PBE gives PFeO3 in P4mm (at 5 GPa) a net magnetization of 0.98 μ_B/atom. When unstrained Sr3P2O8 (R-3m) is measured, the highest zone-centre phonon is 1071 cm⁻¹ (powder, Raman). LDA predicts that α-Sr₃P₂O₈ (+0.8% biaxial strain in the (0001) plane) (remark: without LO-TO splitting) has a top zone-centre optical mode of 1053 cm⁻¹. r²SCAN predicts that Al₇GaP₈ in R3m has a theoretical direct band gap of 2.631 eV. When unstrained CuInS2 (I-42d) is measured, the volume is 21.20 Å³/atom (diffraction). PBE predicts that roquesite (copper indium disulfide) (-1% biaxial strain in the (100) plane) has a volume of 21.7 Å^3/atom. revTPSS gives SiSn in P6₃mc a volume of 27.1 Å^3/atom. PBEsol predicts that Mn₂IrBa₃O₉ in R3m has an E_form of -2.14 eV atom⁻¹. Experimentally, LiCl (Fm-3m) has a volume of 17.00 Å³/atom (diffraction). PBE predicts that rock-salt lithium chloride in Fm3̄m has a volume of 17.1 Å^3/atom. HSE03 predicts that GeSiN2O in Cm (-1.5% biaxial strain in the (001) plane, other dimensions held) has a theoretical band gap E_g of 5.09 eV.